Calculated properties

hexagonal Sc3Co in P6_3/mmc, in the unit cell of Sc3Sn by r2SCAN (remark: doubtful: the cells may be in different spin or electronic states, so their differences needn't come from the stated change) → mean density of states in a window of roughly ±0.2 eV centred on EF 1.184 states/eV per atom
tetragonal Sc2SbSe in P4/mmm, in the unit cell of Sc2AsSe by TM → mean density of states in a window of roughly ±0.2 eV centred on EF 0.381 states/eV per atom, mean Fermi velocity ⟨vF⟩ 6.329 10⁵ m/s
cubic Pd7Ga in Fm-3m by r²SCAN+SOC → mean density of states in a window of roughly ±0.2 eV centred on EF 1.267 states/eV per atom
cubic ordered LaIn0.5Al0.5 in Fm-3m by r2SCAN → mean density of states in a window of roughly ±0.2 eV centred on EF 0.389 states/eV per atom, mean Fermi velocity ⟨vF⟩ 4.691 10⁵ m/s, orientationally averaged unscreened plasma frequency 3.153 eV, orientation-averaged ρλ product 33.97 10⁻¹⁶ Ω m²
rhombohedral ZnVN2 in R-3m, in the unit cell of MgVN2 by TM → mean density of states in a window of roughly ±0.2 eV centred on EF 0.642 states/eV per atom, mean Fermi velocity ⟨vF⟩ 2.704 10⁵ m/s
cubic ZrCu2Zn in Fm-3m by HSEsol → mean density of states in a window of roughly ±0.2 eV centred on EF 0.239 states/eV per atom, mean Fermi velocity ⟨vF⟩ 6.852 10⁵ m/s
orthorhombic Zr2AgGa in Pmm2 by HSE06 → mean density of states in a window of roughly ±0.2 eV centred on EF 0.454 states/eV per atom, mean Fermi velocity ⟨vF⟩ 4.459 10⁵ m/s
cubic MgAuCuSn in F-43m, in the unit cell of MgNiCuSn by rev-vdW-DF2 → mean density of states in a window of roughly ±0.2 eV centred on EF 0.248 states/eV per atom, mean Fermi velocity ⟨vF⟩ 10.23 10⁵ m/s
ZrZnCu in P-6m2 by MS-PBEl → mean density of states in a window of roughly ±0.2 eV centred on EF 0.612 states/eV per atom, mean Fermi velocity ⟨vF⟩ 4.490 10⁵ m/s
Ba2Y2LiAg3 in I4mm, -0.5% uniaxial strain along [001] by PBEsol → mean density of states in a window of roughly ±0.2 eV centred on EF 0.883 states/eV per atom, energy difference ΔE with respect to the unstrained lattice 0.091 meV/atom, uniaxial stress (+ tensile, − compressive) -0.206 GPa
tetragonal Hf2TiRh in P4/mmm by r2SCAN → mean density of states in a window of roughly ±0.2 eV centred on EF 1.179 states/eV per atom, mean Fermi velocity ⟨vF⟩ 2.743 10⁵ m/s
Nb4ZnC2P in P-6m2 by optB86b-vdW → mean density of states in a window of roughly ±0.2 eV centred on EF 0.318 states/eV per atom
rhombohedral CuPtO3 in R-3 by r2SCAN → mean density of states in a window of roughly ±0.2 eV centred on EF 0.806 states/eV per atom
trigonal La3Tl2Ga in P-3m1 by r2SCAN → mean density of states in a window of roughly ±0.2 eV centred on EF 0.697 states/eV per atom, Hill shear modulus 21.54 GPa, Hill-averaged Young's modulus 56.95 GPa, single-crystal elastic constant C11 88.86 GPa, single-crystal elastic constant C12 39.76 GPa, single-crystal elastic constant C13 30.67 GPa
ZrSn6 in Fm-3m, on the lattice of ZrIn6 by HSE06 (remark: doubtful: the k-mesh, or the interpolation on it, may be too coarse) → mean density of states in a window of roughly ±0.2 eV centred on EF 0.358 states/eV per atom
orthorhombic RbIn2 in Imma by optPBE-vdW → mean density of states in a window of roughly ±0.2 eV centred on EF 0.703 states/eV per atom
tetragonal Pb2C in I-4m2 by r2SCAN → mean density of states in a window of roughly ±0.2 eV centred on EF 0.484 states/eV per atom
L12 Mn3Ge in Pm-3m by LDA → mean density of states in a window of roughly ±0.2 eV centred on EF 1.492 states/eV per atom, mean Fermi velocity ⟨vF⟩ 1.351 10⁵ m/s, electron spin polarization in an energy window around EF -30.62 %, maximum local spin moment 2.265 Bohr magnetons; vs experimental value: ordered moment 0.87 μB (powder, for Mn, saturation magnetisation per Mn)
tetragonal Sn2C in I-4m2 by WC → mean density of states in a window of roughly ±0.2 eV centred on EF 0.367 states/eV per atom
tetragonal Ti2PtAu in P4/mmm by HISS → mean density of states in a window of roughly ±0.2 eV centred on EF 0.759 states/eV per atom, mean Fermi velocity ⟨vF⟩ 5.139 10⁵ m/s
tetragonal CrMoPt8 in P4/m by r²SCAN+SOC → mean density of states in a window of roughly ±0.2 eV centred on EF 0.999 states/eV per atom, maximum local spin moment 3.147 Bohr magnetons, largest absolute orbital contribution to an atom's magnetic moment 0.082 Bohr magnetons
monoclinic ordered Hf0.5Zr0.5SeTe in C2/m, biaxial ε∥ = -2.4%, (100) plane by r²SCAN+D3(BJ) → mean density of states in a window of roughly ±0.2 eV centred on EF 0.140 states/eV per atom, energy difference ΔE with respect to the unstrained lattice 11.49 meV/atom, mean in-plane stress (negative in compression) -2.708 GPa
tetragonal PtCoNi2Si2 in P4mm, in the unit cell of PtPdNi2Si2 by rev-vdW-DF2 → mean density of states in a window of roughly ±0.2 eV centred on EF 0.656 states/eV per atom, electron spin polarization in an energy window around EF -14.51 %, maximum local spin moment 0.115 Bohr magnetons
LiMgPdSn-type CrFeCoGe by PBEsol → mean density of states in a window of roughly ±0.2 eV centred on EF 0.733 states/eV per atom, mean Fermi velocity ⟨vF⟩ 1.511 10⁵ m/s, electron spin polarization in an energy window around EF 98.40 %, Hill shear modulus 66.38 GPa, Hill-averaged Young's modulus 182.4 GPa, single-crystal elastic constant C11 268.4 GPa